Computed values

PET-OMat-S (machine-learned potential) run on Au-Cu-In-Bi compound AuCuIn2Bi4 [P3m1], +0.5% biaxial strain in the (0001) plane finished: mean atomic volume = 28.6 Å^3/atom
PBEsol run on Ti-Cu compound Ti2Cu3 [P4/nmm], +1.2% biaxial strain in the (001) plane finished: mean atomic volume = 13.5 Å^3/atom; vs observed: unstrained Ti2Cu3 (P4/nmm): volume = 13.67 Å³/atom (diffraction)
MACE-MPA-0 (machine-learned potential) run on Au-In-Bi compound Au8In2Bi [P-1], +0.8% biaxial strain in the (100) plane (remark: doubtful) finished: mean atomic volume = 20.9 Å^3/atom
r2SCAN run on CdPb4S5 [I4/mmm], +1% uniaxial strain along [100] finished: mean atomic volume = 25.8 Å^3/atom
PBEsol run on zirconium molybdenum nitride (Zr4MoN5) [R-3m] finished: mean atomic volume = 11.4 Å^3/atom
r2SCAN run on Y-Lu-Cu compound YLu2Cu3 [P4/mmm] finished: mean atomic volume = 19.6 Å^3/atom
PET-MAD-S 1.6 (machine-learned potential) run on calcium gallium silicide (Ca3Ga4Si2) [C2/m] finished: mean atomic volume = 21.8 Å^3/atom
PBEsol run on lead tin oxide (PbSnO3) [I4/mcm], +0.75% biaxial strain in the (001) plane finished: mean atomic volume = 13.6 Å^3/atom; vs observed: unstrained PbSnO3 (Fd-3m): volume = 15.39 Å³/atom (diffraction)
rVV10 run on C10H10Au2Cl2N2O2 [P-1] finished: mean atomic volume = 12.6 Å^3/atom; vs observed: volume = 12.81 Å³/atom (150 K, diffraction)
SevenNet-0 (machine-learned potential) run on uranium gold antimonide (UAuSb2) [P4/nmm], +1% biaxial strain in the (001) plane finished: mean atomic volume = 24.1 Å^3/atom
rev-vdW-DF2 run on tin sulfide (SnS2) [R-3m], -2.4% uniaxial strain along [1-100] finished: mean atomic volume = 23.2 Å^3/atom
r2SCAN run on ordered Cs0.5Rb0.5HCl2 [I422], at 1.5 GPa finished: mean atomic volume = 26.0 Å^3/atom